Pt₄VHf₃ (space group I4mm, tetragonal) | PBEsol | E_form: -0.72 eV atom⁻¹
Sr₅Ba₃Ge₁₆ (space group Pm, monoclinic) | r²SCAN (remark: doubtful: it includes the strain energy of another functional's geometry) | E_form: -0.55 eV atom⁻¹
Mg2PbSnS4 (space group P2/m) | LDA (remark: doubtful: it includes the strain energy of another functional's geometry) | E_form: -1.01 eV atom⁻¹
Al₄CdAs₄Te (space group R3m, rhombohedral) | PBEsol | E_form: -0.37 eV atom⁻¹
HfTa₂C₃ (space group Immm, orthorhombic) | HSE06 (remark: doubtful: it includes the strain energy of another functional's geometry) | E_form: -0.88 eV atom⁻¹
Fe₂SrBaN₆ (space group Fm-3m, cubic) | HSE06 (remark: doubtful: it includes the strain energy of another functional's geometry) | E_form: 0.59 eV atom⁻¹
TiNi₄Ge₃ (space group Im-3m, cubic) | r2SCAN+rVV10 | E_form: -0.23 eV atom⁻¹
AgY (space group Cmcm, orthorhombic) | BEEF-vdW | E_form: -0.27 eV atom⁻¹ [experiment: AgY (Pm-3m): formation enthalpy -53.6 kJ/mol, or -0.278 eV/atom]
Ir₂Mo₅Nb (space group P-4m2, tetragonal) | PBEsol | E_form: -0.16 eV atom⁻¹
CdZr₂Mg₂ (space group I4/mmm, tetragonal) | r2SCAN+rVV10+SOC | E_form: -0.04 eV atom⁻¹
Ni₂AgMo (space group I-4m2, tetragonal) | MACE-MPA-0 (machine-learned potential) | E_form: 0.35 eV atom⁻¹
Be₂Pb₃S₅ (space group R-3m, rhombohedral) | rMS-RPBEl (remark: doubtful: it includes the strain energy of another functional's geometry) | E_form: -0.26 eV atom⁻¹